DFT results

Within WC, MoCu₂Ni (P4/mmm) (in the unit cell of MoRu₂Ni) is found to have a net magnetic moment of 0.68 μB/atom.
Within WC, KTlS (P3m1) is found to have a mean electron effective mass of 0.29 m_e.
Within AM05, TiHg (P4/nmm) (remark: without LO-TO splitting) is found to have a highest zone-center phonon frequency of 251 cm-1.
Within HSE06, ordered Ta₀.₂₅Nb₀.₇₅B (Cm) is found to have a bulk modulus of 291 GPa.
Within r2SCAN, Ca₂RhPt₃ (R3̄m) is found to have a density of states within about 0.2 eV of the Fermi level of 0.376 states/eV per atom.
As₄Se₃SBr₄ (Cm) was studied in r2SCAN+D3(BJ), where its hole mass (harmonic mean over directions) equals 1.120 m_e, its highest zone-centre vibration of the computed cell equals 319.3 cm⁻¹ and its energy of mixing from AsSeBr and AsSBr in the P21/m structure equals 1.364 meV/atom.
Within r2SCAN, Pb₄SnSe₂Te₃ (R3m) is found to have a calculated smallest direct gap of 0.619 eV.
Ti₃Zn₂Al (P2/m) was studied in LDA, where its density of states within about 0.4 eV of the Fermi level equals 0.932 states/eV per atom.
Within PBEsol, ordered Sr₀.₅Ca₀.₅HfO₃ (Imm2) is found to have a mean electron effective mass of 0.65 m_e.
cubic barium fluoride (initial symmetry C2/m) was studied in PBEsol, where its energy relative to the fluorite structure equals 0.000 meV/atom.
Pt₅Pd (Cmmm) (sheared by +1.5% between the [001] and [100] axes) was studied in PET-MAD-S 1.6 (machine-learned potential), where its energy relative to the unstrained cell equals 0.290 meV/atom and its shear stress equals 0.495 GPa.
Within r2SCAN, Ni2SiO4 (Fd-3m) (+0.8% biaxial strain in the (110) plane) is found to have a volume of 9.4 Å³/atom. Experiment gives unstrained Ni2SiO4 (Fd-3m) a volume of 9.30 Å³/atom (293 K, diffraction).